DFT results

* ruthenium dioxide (space group P4$_{2}$/mnm, No. 136), uniaxially strained by +1% along [110]: DFT (PBEsol) volume 10.3 Å3/atom [experiment: unstrained RuO2 (P42/mnm): volume 10.46 Å³/atom (diffraction)]
* ordered Ti$_{0.5}$Hf$_{0.5}$C (space group P4/mmm, No. 123): DFT (PBEsol) elastic constant C$_{13}$ 106.8 GPa, elastic constant C$_{33}$ 545.4 GPa, elastic constant C$_{44}$ 169.0 GPa, Drude ħω_p (rms average over x, y and z) 3.517 eV, ħω_p,ab 3.494 eV, intraband plasma energy for polarisation parallel to the c axis 3.562 eV
* B2 IrAl (space group Pm-3m), -1.5% biaxial strain in the (001) plane, other dimensions held: DFT (r2SCAN) (remark: doubtful) Fermi velocity averaged over the Fermi surface 3.979 10⁵ m/s
* 3R-calcium disilicide (space group R$\bar{3}$m, No. 166), ε = +2.4% along [11$\bar{2}$0], all other strain components zero: DFT (PBEsol) resistivity ρ at 300 K 33.6 micro-ohm cm [experiment: unstrained CaSi2 (3-layer polytype, R-3m): resistivity 33.2 μΩ cm (polycrystal, 273 K)]
* hexagonal close-packed zirconium, external pressure of 1.5 GPa: EAM (force field) (remark: without LO-TO splitting) highest Γ-point phonon frequency 182 cm⁻¹
* TiTa$_{2}$CN$_{2}$ (space group P$\bar{6}$m2, No. 187): PET-MAD-S 1.6 (machine-learned potential) lowest ω$_{opt}$(Γ) (< 0 if imaginary) 86.57 cm⁻¹
* cesium silver bismuth chloride double perovskite (space group Fm$\bar{3}$m, No. 225): HSE06@PBE calculated band gap 2.77 eV [experiment: band gap 2.77 eV (double perovskite)]
* cubic diamond (carbon), ε$_{biax}$ = -0.8% in the (001) plane: AIREBO (force field) strain energy per atom 2.777 meV/atom, average of the two in-plane principal stresses (tension taken as positive) -10.03 GPa
* AuCu3-type YSn3 (space group Pm-3m): SevenNet-l3i5 (machine-learned potential) volume 26.4 Å3/atom
* hexagonal diamond silicon (space group P6$_{3}$/mmc, No. 194), ε$_{biax}$ = -3% in the (10$\bar{1}$0) plane: WC strain energy per atom 24.63 meV/atom, average of the two in-plane principal stresses (tension taken as positive) -6.627 GPa
* cadmium sulfide (space group P6$_{3}$/mmc, No. 194): DFT (PBEsol) isotropic shear modulus μ (Hill approximation) 15.97 GPa, Hill-averaged Young's modulus 45.02 GPa, energy relative to zinc blende 128.1 meV/atom, VRH Poisson's ratio 0.409, longitudinal sound velocity v$_{l}$ (polycrystalline) 4.174 km/s [experiment: CdS (P63mc): Young's modulus 42 GPa; CdS (hexagonal, P63mc): shear modulus 15 GPa (polycrystal, 293 K), Poisson's ratio 0.38 (293 K, polycrystal average from single-crystal data); CdS (hexagonal, point group 6mm, P63mc): longitudinal speed of sound 4500 m/s (single crystal, extensional mode)]
* ordered Mg$_{0.5}$Hg$_{0.5}$S (space group P$\bar{4}$m2, No. 115): DFT (PBE) calculated lowest direct band-gap energy E$_{dir}$ 1.149 eV
* zinc-blende ZnSe, ε$_{biax}$ = +0.75% in the (001) plane: PW91 hole effective mass (harmonic mean over directions) 0.212 m₀, strain energy per atom 0.543 meV/atom, average of the two in-plane principal stresses (tension taken as positive) 0.546 GPa [experiment: unstrained ZnSe (zincblende, F-43m): hole mass 0.6 m_e (300 K)]
* Al$_{3}$CuPtCo (space group P4mm, No. 99): DFT (PBEsol) net magnetic moment μ 0.08 μB/atom
* ordered Mg$_{0.5}$Zn$_{0.5}$O (space group R$\bar{3}$m, No. 166), ε$_{biax}$ = +4.5% in the (0001) plane: PBEsol on HSE06 bands + spin-orbit coupling mean mobility of electrons over crystal directions at room temperature 220.4 cm²/(V s), electron mobility μ$_{n}$ (avg. in strained plane, T = 300 K) 215.8 cm²/(V s), mobility of electrons along the normal to the strained plane at room temperature 229.7 cm²/(V s)
* Al$_{6}$ScLi (space group Fm$\bar{3}$m, No. 225): MS2 electronic density of states near the Fermi level (within about 0.4 eV) 0.323 states/eV per atom
* GaAlN2 (space group P3m1), +1.2% biaxial strain in the (0001) plane: RPBE volume 11.6 Å3/atom
* löllingite-type ruthenium diarsenide, ε$_{biax}$ = -0.75% in the (100) plane: GW (G0W0@PBEsol) calculated band gap 0.81 eV [experiment: unstrained RuAs2 (Pnnm): band gap 0.8 eV]
* PdTe2 (space group P-3m1), at 1 GPa: DFT (PBE) volume 24.7 Å3/atom [experiment: PdTe2 (P-3m1) at ambient pressure: volume 23.90 Å³/atom (113 K, diffraction)]
* LiBC (space group P63/mmc), -0.5% uniaxial strain along [1-100]: CHGNet 0.3.0 (machine-learned potential) strain energy per atom 0.240 meV/atom, uniaxial stress (+ tensile, − compressive) -1.923 GPa
* L12 Cu$_{3}$Pt, uniaxially strained by +2.4% along [001]: DFT (r2SCAN) lowest ω$_{opt}$(Γ) (< 0 if imaginary) 132.7 cm⁻¹
* MgGeP2 (space group P3m1): DFT (PBE) (remark: doubtful) electronic density of states near the Fermi level (within about 0.2 eV) 0.173 states/eV per atom
* hexagonal molybdenum phosphide, external pressure of 6 GPa: DFT (PBEsol) Debye temperature from elastic constants 621.8 K [experiment: MoP (hexagonal WC-type, P-6m2) at ambient pressure: Debye temperature 573 K (single crystal, calorimetric, specific heat)]
* cubic boron arsenide (space group F$\bar{4}$3m, No. 216), external pressure of 10 GPa: DFT (r2SCAN) calculated band gap 1.31 eV [experiment: BAs (cubic, F-43m) at ambient pressure: band gap 1.81 eV]